{"compound": "Nb4Ti3Ba8O24", "space_group": "No. 156", "method": "HSE06", "volume [Å³ per atom]": 14.0}
{"compound": "RbVN2", "space_group": "I-42d", "system": "(101) surface", "method": "r²SCAN", "ionization energy [eV]": 2.81}
{"compound": "TiAlFeO5", "space_group": "No. 12", "method": "r2SCAN+U", "largest atomic moment [μB]": 3.86, "magnetisation [T]": 0.00, "lead of parallel spins over the best other order [meV per magnetic atom]": -110}
{"compound": "LaC2IO6", "space_group": "No. 15", "method": "HSE06", "calculated band gap [eV]": 4.37}
{"compound": "pyrochlore-type scandium pyrosilicate", "method": "r2SCAN, of the electrons alone, at long wavelengths", "refractive index": 2.028, "birefringence": 0.000, "measured": "Sc2Si2O7 (C2/m): refractive index = 1.754 (at 589 nm, least principal value)"}
{"compound": "LaAsO3", "space_group": "No. 14", "system": "(110) face", "method": "r2SCAN+rVV10", "remark": "the crystal distorts in a learned potential", "semilocal ionisation energy [eV]": 5.48, "semilocal electron affinity [eV]": 1.60}
{"compound": "Al7Ge8SbO28", "space_group": "No. 1", "method": "an optimally tuned hybrid (PBE-based)", "tuned share of exact exchange at short range [%]": 33.6, "spread of the Wannier function that it's tuned on [Å²]": 0.89}
{"compound": "CaPdIn", "space_group": "Pnma", "system": "neutral Ca vacancy", "method": "r²SCAN", "change of the net moment by a vacancy [μB]": 0.00}
{"compound": "zinc hexathiohypodiphosphate", "space_group": "No. 12", "system": "start: r²SCAN", "method": "G0W0 from r2SCAN", "least direct gap by G0W0 from r2SCAN [eV]": 3.84, "excess of the least direct gap over the band gap by G0W0 from r2SCAN [eV]": 0.26}
{"compound": "InClF2", "space_group": "No. 74", "method": "r2SCAN+rVV10", "volume [Å³ per atom]": 16.8}
{"compound": "GdFe3(BO3)4", "space_group": "P3121", "method": "r2SCAN+U", "capacity on filling it with Li [mAh/g]": 93}
{"compound": "6R-calcium disilicide", "space_group": "No. 166", "system": "(10-14) face", "method": "r²SCAN", "work function [eV]": 4.00}
{"compound": "Zn4Pd13Nd6", "space_group": "No. 229", "system": "(110) face", "method": "RPBE", "adsorption energy of C by RPBE [eV]": 2.201, "adsorption energy of CH3 by RPBE [eV]": 0.29, "adsorption energy of C less that of CH3 by RPBE [eV]": 1.91}
{"compound": "ZnCu2GeSe2S2", "space_group": "No. 31", "method": "HSE06", "calculated band gap [eV]": 1.45, "measured": "ZnCu2GeSe2S2 (alloy, I-4): band gap = 1.69 eV (film, external quantum efficiency edge)"}
{"compound": "CoSn2", "space_group": "I4/mcm", "method": "r²SCAN", "density [g/cm³]": 9.04, "energy above competing phases [meV/atom]": 112, "cohesive energy [eV/atom]": 3.64, "states at Fermi level [per eV per atom]": 0.29}
{"compound": "BeZnGe2Sb4", "space_group": "I-42m", "method": "HSEsol", "volume [Å³ per atom]": 26.1}
{"compound": "zircon-type scandium orthovanadate", "system": "gap: G0W0, wavelength: 589, thickness: 500", "method": "r2SCAN with independent particles and G0W0's gap, where absorption reaches 1 per μm", "remark": "0.49 eV above the gap", "photon energy at which absorption reaches 1 per μm [eV]": 5.17}
{"compound": "Au2Hf", "space_group": "No. 139", "system": "(001) face", "method": "r²SCAN", "remark": "on (001), O next to Au and Hf, H to Au", "energy of H2O's fragments side by side in r2SCAN [eV]": -0.03}
{"compound": "Rh3SmGe2", "space_group": "No. 74", "method": "r²SCAN", "remark": "4f moments left out", "magnetic moment [μB per atom]": 0.00}
{"compound": "Ni5Pd4", "space_group": "I4/mmm", "method": "r²SCAN", "density [g/cm³]": 10.49, "energy above competing phases [meV/atom]": 31, "cohesive energy [eV/atom]": 4.39, "states at Fermi level [per eV per atom]": 1.12}
{"compound": "NbSi", "space_group": "Cmcm", "system": "(010) surface", "method": "r²SCAN", "remark": "on (010), next to Nb", "barrier to splitting gaseous NH3 in r2SCAN [eV]": 0.40, "barrier to splitting adsorbed NH3 in r2SCAN [eV]": 1.36, "transition-state energy for splitting NH3 in r2SCAN [eV]": 0.396, "energy of NH3's fragments side by side in r2SCAN [eV]": -0.87}
{"compound": "HgHo2O4", "space_group": "No. 12", "method": "HSE06", "remark": "4f levels left out", "calculated least direct gap [eV]": 3.77, "calculated band gap with spin-orbit coupling [eV]": 3.68}
{"compound": "Ru2SeS3", "space_group": "P21", "system": "Sb on Se's site", "method": "the study of a defect (r2SCAN, against HSE06's band edges)", "defect's formation energy in mid-gap, under the growth that favours it [eV]": 1.84, "defect's formation energy in mid-gap on its cheapest site, under the growth that favours it [eV]": 1.84}
{"compound": "RuZnLaSr3O8", "space_group": "No. 38", "method": "r²SCAN", "largest atomic moment [μB]": 1.52, "magnetisation [T]": 0.00, "lead of parallel spins over the best other order [meV per magnetic atom]": -12}
{"compound": "Pt5ScGe", "space_group": "No. 123", "method": "r²SCAN", "shear modulus [GPa]": 86, "Young's modulus [GPa]": 227}
{"compound": "Zn2TeSe", "space_group": "No. 160", "system": "Ag atom occupying a Zn lattice site", "method": "a hydrogen-like model (on r2SCAN+rVV10's band mass)", "remark": "a hydrogen-like estimate", "defect's acceptor level, above the valence-band top [eV]": 0.06, "defect's deepest level, from the nearer band edge [eV]": 0.06}
{"compound": "WIn6O12", "space_group": "No. 148", "method": "PBEsol", "volume [Å³ per atom]": 12.3, "measured": "volume = 12.19 Å³/atom (diffraction)"}
{"compound": "Fe5Ir3", "space_group": "Cmmm", "method": "OFR2", "density [g/cm³]": 14.05, "states at Fermi level [per eV per atom]": 0.61}
{"compound": "MgSc2N", "space_group": "No. 166", "system": "(10-17) face", "method": "r²SCAN", "work function [eV]": 3.12}
{"compound": "IrB", "space_group": "P-6m2", "system": "interstitial Cl", "method": "r²SCAN", "remark": "with the framework broken", "binding energy of one added Cl atom [eV]": -4.25}
{"compound": "Ba12Ru3VO28", "space_group": "P1", "method": "HSE06", "calculated band gap [eV]": 0.49}
{"compound": "Y3Pt2In3", "space_group": "P-62m", "system": "(11-21) surface", "method": "RPBE", "adsorption energy of H by RPBE [eV]": -0.38}